WHfN2 (space group P-6m2, hexagonal)
functional: DFT-PBE
lattice constant a: 2.947 Å
lattice constant c: 5.908 Å
density: 14.58 g/cm³
mean distance to the nearest neighbour: 2.211 Å

Sc2Ge2Te5 (space group P-3m1, trigonal), under biaxial strain of +1% in the (0001) plane
functional: rev-vdW-DF2
strain normal to the (0001) plane: -0.677 %

Pb4Zr2Sb2O13 (space group Imm2), at 6 GPa
functional: PET-MAD-S 1.6 (machine-learned potential)
volume: 14.0 Å³ per atom

rhodochrosite (MnCO3) (space group R-3c)
functional: DFT-PBE
largest spin moment on one atom: 4.453 μB
observed: ordered moment = 5 μB (calcite, for Mn)

Be2CGe (space group P6_3/mmc, hexagonal)
functional: PET-OMat-S (machine-learned potential)
remark: doubtful: it relaxed to a cell whose proportions differ from the given one's by over 8%
formation energy: 0.26 eV per atom

CuNa2P (space group Cmcm, orthorhombic), +2.4% uniaxial deformation along [100]
functional: hybrid DFT (HSE06)
calculated band gap: 1.36 eV

B2 cesium iodide
functional: HSE06@PBE
calculated smallest direct gap: 4.781 eV
observed: band gap = 6.2 eV

ordered Ge1.5Si1.5N4 (space group Pm, monoclinic), -1.5% uniaxial deformation along [100]
functional: DFT-PBE
lattice constant a: 7.748 Å
lattice constant b: 3.020 Å
lattice constant c: 7.907 Å
density: 4.258 g/cm³
mean distance to the nearest neighbour: 1.769 Å
shortest distance from Si to its first shell of neighbours: 1.724 Å

ordered Sn0.5Si0.5TeF (space group Pmn2_1, orthorhombic)
functional: rev-vdW-DF2
hole mass (harmonic mean over directions): 0.663 m_e

zirconium dioxide (space group P4_2/nmc, tetragonal), -1.5% uniaxial deformation along [001]
functional: DFT (r2SCAN)
calculated smallest direct gap: 4.601 eV
observed: ZrO2 (tetragonal, P42/nmc): smallest direct gap = 5.87 eV (film, nanostructure, 5 nm layers in Al2O3 nanolaminate, Al2O3 absorption subtracted, optical transmission and reflection)

Ir6ZrBaSi4 (space group P6/mmm, hexagonal)
functional: PET-OMat-S (machine-learned potential)
lowest optical phonon at the zone centre (negative if imaginary): -87.65 cm⁻¹

InIr (space group Pm-3m, cubic), under biaxial strain of +2% in the (001) plane
functional: DFT-PBE
remark: without LO-TO splitting
highest zone-center phonon: 152 cm⁻¹